First-principles data

With LDA (VWN), we obtain for trigonal Pb2CdBr6 in P-31m, no. 162 (-0.5% uniaxial strain along [11-20]) a calculated smallest direct gap of 2.581 eV.

Experiment gives La3Se4 (I-43d) a volume of 26.56 Å³/atom (diffraction). Calculations on rhombohedral La3Se4 in R-3m, no. 166 with optB88-vdW yield a volume of 31.7 Å³ per atom.

Calculations on tetragonal NpBr4 in I4_1/amd, no. 141 (+0.75% biaxial strain in the (100) plane) with DFT-PBEsol yield a unit-cell parameter c of 7.973 angstrom, a D_calc of 6.133 g/cm^3, a mean NN distance of 2.774 angstrom, a d_min(Np–first shell) of 2.768 angstrom, a maximum first-shell bond length around neptunium of 3.020 angstrom and a (100) out-of-plane strain of -0.195 %.

Calculations on Mg6NiGa2 in P-62m with DFT-r2SCAN yield a volume of 18.6 Å³ per atom.